Calculated properties

## L12 Cu3Pt
DFT-PBEsol results
remark: doubtful
electron-phonon coupling strength λ: 0.127
mean free path of electrons at 300 K: 28.56 nm

## antiperovskite InLa3N [No. 221]
DFT-r2SCAN results
electron-phonon coupling strength λ: 0.330
mean free path of electrons at 300 K: 6.705 nm

## W [Im-3m]
DFT-r2SCAN results
electron-phonon coupling strength λ: 0.257
mean free path of electrons at 300 K: 19.30 nm
experimental value: electron–phonon coupling constant = 0.28 (bulk value)

## titanium nitride (TiN) [No. 225], same cell size and shape as TiC
DFT-r2SCAN results
electron-phonon coupling strength λ: 0.986
mean free path of electrons at 300 K: 2.536 nm

## LaSe [Fm-3m], on the lattice of LaTe
DFT-PBEsol results
remark: doubtful
electron-phonon coupling strength λ: 0.654
mean free path of electrons at 300 K: 2.945 nm
experimental value: unstrained LaSe (Fm-3m): electron–phonon coupling constant = 0.42 (by McMillan's formula, quoted in Table S2 with specific-heat data)

## beta-CuPd
DFT-r2SCAN results
electron-phonon coupling strength λ: 0.099
mean free path of electrons at 300 K: 34.91 nm

## Mo [Im-3m]
DFT-r2SCAN results
electron-phonon coupling strength λ: 0.421
mean free path of electrons at 300 K: 13.25 nm
experimental value: electron–phonon coupling constant = 0.41 (bcc)

## A15 V3Sb
DFT-PBEsol results
remark: doubtful
electron-phonon coupling strength λ: 0.362
mean free path of electrons at 300 K: 3.652 nm

## face-centered cubic aluminum
DFT-PBEsol results
electron-phonon coupling strength λ: 0.407
mean free path of electrons at 300 K: 23.05 nm
experimental value: electron–phonon coupling constant = 0.4 (approximate)

## face-centered cubic palladium, under an applied pressure of 15 GPa
DFT-r2SCAN results
electron-phonon coupling strength λ: 0.341
mean free path of electrons at 300 K: 9.470 nm

## fluorite-type lanthanum dihydride [No. 225], under an applied pressure of 5 GPa
DFT-r2SCAN results
electron-phonon coupling strength λ: 0.245
mean free path of electrons at 300 K: 9.089 nm

## yttrium hexaboride (YB6) [No. 221], under an applied pressure of 2.5 GPa
DFT-r2SCAN results
remark: doubtful
electron-phonon coupling strength λ: 1.243
mean free path of electrons at 300 K: 3.257 nm
experimental value: YB6 (Pm-3m): electron–phonon coupling constant = 1.01 (by the Allen–Dynes form of McMillan's formula, from the heat capacity's jump, on a single crystal)